Calculated properties

Zn5SSe2Te2 [R3m] was studied in Stillinger-Weber (force field), where its lowest zone-center optical phonon frequency (negative if imaginary) equals 41.61 cm⁻¹.

Within DFT (PBE), MoCo [P4/mmm] is found to have a cell volume per atom of 13 Å^3/atom.

NbAs [I41md] was studied in DFT (PBEsol), where its a equals 3.441 Å, its lattice parameter c equals 11.57 Å, its crystal density equals 8.135 g/cm^3, its average nearest-neighbor distance equals 2.602 Å, its minimum first-shell distance around Nb equals 2.602 Å and its maximum distance from Nb to its first-shell neighbors equals 2.609 Å. Experimentally, it has a = 3.454, c = 11.684 Å (tetragonal, powder, 300 K, synchrotron XRD) and a density of 7.93 g/cm³ (tetragonal).

Within DFT (PBEsol), Ta2WCN2 [P-6m2] is found to have a formation energy from the elements of -0.8 eV per atom.

Within DFT (PBE), PtAuNi2Si2 [P3m1] is found to have a near-Fermi-level density of states (DOS, window half-width ≈ 0.2 eV) of 0.361 states/eV per atom.

Pt3S2Se4 [P-3m1] (+1.5% axial strain in the [11-20] direction) was studied in optB88-vdW, where its calculated VBM–CBM gap equals 0.0 eV.

CaCO3 [Pnma] was studied in PET-OMat-S (machine-learned potential), where its cell volume per atom equals 13 Å^3/atom. In experiments on it, the volume is 12.52 Å³/atom (diffraction).

Ta3Co8Al [C2/m] was studied in DFT (PBE), where its minimum first-shell distance around Ta equals 2.515 Å and its maximum distance from Ta to its first-shell neighbors equals 2.820 Å.

LiCaGaAs2 [P3m1] (-1.2% biaxial strain in the (0001) plane) was studied in PBE+D3, where its cell volume per atom equals 21 Å^3/atom.

GdTaP2Cl2 [R-3m] was studied in DFT (r2SCAN), where its maximum spin magnetic moment on a single atom equals 6.982 μB.

Hg2SeTe [P3m1] (+1% axial strain in the [11-20] direction) was studied in DFT (PBEsol), where its strain-induced change in total energy equals 0.329 meV/atom and its uniaxial stress σ (positive in tension) equals 0.353 GPa.

Ta2Re2S5Te3 [Cm] was studied in PBE+D3(BJ), where its cell volume per atom equals 20 Å^3/atom.

Sr2HfTiO6 [I4/m] was studied in vdW-DF2, where its cell volume per atom equals 14 Å^3/atom.

wurtzite ZnTe [P63mc] was studied in DFT (PBEsol), where its calculated VBM–CBM gap equals 1.3 eV. When ZnTe (P63mc) is measured, the band gap is 2.3 eV (nanostructure, micro-photoluminescence of single nanowires at room temperature).

Hf3V2N5 [R-3m] (+1% axial strain in the [0001] direction) was studied in DFT (PBE) (remark: doubtful), where its net spin moment equals 0.1 μB/atom.

Within DFT (PBE), Fe2S3 [R-3c] (remark: doubtful) is found to have a near-Fermi-level density of states (DOS, window half-width ≈ 0.2 eV) of 0.413 states/eV per atom.

Within PET-OMat-S (machine-learned potential), Ba2ScTaO6 [P4/mmm] ((001) in-plane biaxial strain of -2.4%) is found to have a strain-induced change in total energy of 17.92 meV/atom and an avg. in-plane stress (+ = tension) of -8.705 GPa.

CsCl-type SiRu (with the lattice vectors of AlRu) was studied in DFT (PBE), where its near-Fermi-level density of states (DOS, window half-width ≈ 0.2 eV) equals 0.154 states/eV per atom.

TiTaGe2Si2 [F222] was studied in MACE-MPA-0 (machine-learned potential), where its formation energy from the elements equals -0.4 eV per atom.

Within DFT (PBEsol), Ca6BiSiN2 [Fm-3m] is found to have a cell volume per atom of 22 Å^3/atom.

cubic perovskite BaNbO3 (under +4.5% shear between [110] and [001]) was studied in MACE-MPA-0 (machine-learned potential), where its strain-induced change in total energy equals 5.246 meV/atom and its tangential stress equals 2.655 GPa.

SnPbO2 [Cmc21] was studied in rev-vdW-DF2, where its cell volume per atom equals 18 Å^3/atom.

Within DFT (PBE), Sc2Mo4Al3C3 [Cmcm] (-1.6% biaxial strain in the (001) plane) is found to have a near-Fermi-level density of states (DOS, window half-width ≈ 0.4 eV) of 0.558 states/eV per atom, a strain-induced change in total energy of 7.307 meV/atom and an avg. in-plane stress (+ = tension) of -5.033 GPa.

B2 MgAu was studied in DFT (PBE), where its cell volume per atom equals 18 Å^3/atom. Measurements on it find a volume of 17.48 Å³/atom (diffraction).